ScAl3Ga4S12 in R3; mBJ; hole mass (harmonic mean over directions) 1.306 m_e
PbGeO3 in C2/m; PBEsol; static dielectric constant 17.4
cubic Y2O3; r2SCAN; calculated widest gap near the Fermi level 4.621 eV; calculated gap between filled and empty levels 4.621 eV [expt.: optical gap 5.71 eV (cubic bixbyite, powder, diffuse reflectance)]
CuAgTl2Sn4P8 in C2; PET-OMat-S (machine-learned potential); shear modulus (Hill average) 26.31 GPa; Young's modulus (Hill average) 68.36 GPa; highest zone-centre vibration of the computed cell 320.4 cm⁻¹; energy of mixing from CuTlSn2P4 and AgTlSn2P4 in the I-4 structure 4.305 meV/atom